Simulation summary

| Formula | Symmetry | Functional | Remark | Enthalpy of formation [eV/atom] | observed |
|---|---|---|---|---|---|
| GaAgOS | #14 | MS2 | doubtful: it includes the strain energy of another functional's geometry | -0.83 | - |
| Sr3Cd2SnGe | C2/c | PBEsol | doubtful: it relaxed to a cell whose proportions differ from the given one's by over 8% | -0.49 | - |
| CuRu3La4 | #25 | PET-OMat-S (machine-learned potential) | - | -0.15 | - |
| Ba2ZnMg | Imm2 | LDA | - | -0.05 | - |
| AlGa2In2Sb5 | #21 | HSE06 | - | -0.24 | - |
| CSe2 | Pa-3 | HSE06 | doubtful: it includes the strain energy of another functional's geometry | 1.78 | - |
| Pt2NiPdO8 | P-1 | HSE06 | doubtful: it includes the strain energy of another functional's geometry | -0.41 | - |
| ZnZr4Hf | #123 | vdW-DF-cx | doubtful: it includes the strain energy of another functional's geometry | -0.08 | - |
| Bi2Rh | #12 | SevenNet-l3i5 (machine-learned potential) | - | -0.20 | - |
| Ga4PdSc5 | #123 | vdW-DF2 | - | -0.57 | - |
| CrV2TaN4 | #160 | PET-OMat-S (machine-learned potential) | - | -0.86 | - |
| SnAu6Sr2 | #225 | r2SCAN | - | -0.57 | - |
| Ag2TiBr6 | R-3 | r2SCAN | doubtful: it includes the strain energy of another functional's geometry | -1.05 | - |
| In3Ru7 | #12 | PET-OMAD-S (machine-learned potential) | - | 0.31 | - |
| AlMnSi | #62 | HSE06 | - | 0.10 | - |
| Cu8NiCoPt4 | #10 | SOGGA | doubtful: it includes the strain energy of another functional's geometry | -0.02 | - |
| Zr3N4 | Fd-3m | LDA | doubtful: it includes the strain energy of another functional's geometry | -2.10 | - |
| HfCu2Ba2S5 | #12 | r2SCAN | - | -1.68 | - |
| Ni3CuAl4 | Pmmm | r2SCAN | - | -0.59 | - |
| PtCo | #129 | HSE06 | doubtful: it includes the strain energy of another functional's geometry | -0.16 | PtCo (P4/mmm): formation enthalpy = -25 kJ/mol (thermochemical compilation) |
| CuPb5 | P4/mmm | SevenNet-0 (machine-learned potential) | - | 0.10 | - |
| SrMgO2 | Cmcm | RPA@r²SCAN | - | -2.93 | - |
| C4H5N3S | #2 | rVV10 | - | -0.05 | - |
| WRb2Br6 | #225 | PBEsol | - | -1.17 | formation enthalpy = -1106 kJ/mol (single crystal, 298 K) |
| VTi2S2Se4 | #156 | rev-vdW-DF2 | - | -0.98 | - |
| Ir5RuMoTa | #25 | r2SCAN | - | -0.49 | - |
| Nb2Pd | P4/nmm | SevenNet-l3i5 (machine-learned potential) | - | -0.24 | - |
| Ni2Ru3GeSi4 | #38 | r2SCAN | - | -0.38 | - |
| In6Sr2Si | #164 | HSE06 | doubtful: it includes the strain energy of another functional's geometry | -0.26 | - |
| MoZnO4 | #15 | r2SCAN | doubtful: it includes the strain energy of another functional's geometry | -1.95 | MoZnO4 (P-1): formation enthalpy = -1139.7 kJ/mol |
| CuAuAs2O2Se2 | #115 | r2SCAN | - | -0.24 | - |
| VCsSb | #129 | r²SCAN+rVV10 | doubtful: it includes the strain energy of another functional's geometry | -0.20 | - |